Simulation summary

(0 0 1) BaNiGe surface (Cmce, no. 64), film thickness 7.7 Å; GGA-PBEsol; density of states N(E) averaged over approximately E$_F$ ± 0.2 eV 0.869 states/eV per atom
HfTi$_6$Sn$_4$ (R$\bar{3}$m, no. 166); PET-OMat-S (machine-learned potential); elastic stiffness coefficient c$_{44}$ 38.90 GPa; Hill-averaged Poisson ratio 0.322; longitudinal wave speed c$_L$ in a polycrystal 4.750 km s⁻¹; S-wave velocity of the polycrystalline material 2.433 km s⁻¹; Debye temperature from elastic constants 302.5 K
Nb$_4$Mo$_3$Cr (P4/mmm, no. 123), zirconium substituting for niobium (8-fold site), 1-in-16 replacement; revTPSS (remark: doubtful: it includes the strain energy of another functional's geometry); substitutional energy 0.42 eV
(1 0 1) Hf$_3$Ge$_2$ surface (P4/mbm, no. 127), film thickness 8.1 Å; HSE06; calculated electronic band gap 0.00 eV; vs measured: bulk Hf3Ge2 (P4/mbm): band gap = 0 eV (metallic, no gap)
(1 1 0) fcc Zr surface, film thickness 4.7 Å; LDA (remark: doubtful: it includes the strain energy of another functional's geometry); specific surface energy 1.89 J/m2; vs measured: Zr (α (hcp), P63/mmc): mean surface energy = 1.9 J/m²
(1 0 0) Li$_2$ZrO$_3$ surface (Cmmm, no. 65), film thickness 10.5 Å; MACE-MPA-0 (machine-learned potential); specific surface energy 0.89 J/m2
(0 1 0) Ag$_3$O$_4$ surface (P2$_1$/c, no. 14), film thickness 13.8 Å; LDA (remark: doubtful: it includes the strain energy of another functional's geometry); specific surface energy 1.27 J/m2
Ti2SnN (P63/mmc), (11-20) surface, 4.7 Å film; GGA-PBEsol; specific surface energy 1.81 J/m2
(1 1 0) Fe$_3$PtNi$_2$ surface (P4/mmm, no. 123), film thickness 7.3 Å; GGA-PBEsol; density of states N(E) averaged over approximately E$_F$ ± 0.2 eV 1.040 states/eV per atom; largest local magnetic moment (spin contribution) 2.997 μ_B
RbLi2BiCl6 (R-3), (11-20) surface, 9.9 Å film; LDA; CBM depth below vacuum 3.90 eV
Ti$_3$V$_3$Pt$_2$ (R32, no. 155); MACE-MPA-0 (machine-learned potential); S-wave velocity of the polycrystalline material 2.734 km s⁻¹; Debye temperature from elastic constants 368.9 K
MnRu$_2$As (Fm$\bar{3}$m, no. 225), neutral ruthenium vacancy, 32-atom simulation cell; r²SCAN; density of states N(E) averaged over approximately E$_F$ ± 0.4 eV 0.487 states/eV per atom; spin polarization near the Fermi level 81.38 %; total spin moment per cell 30.25 μ_B; largest local magnetic moment (spin contribution) 3.776 μ_B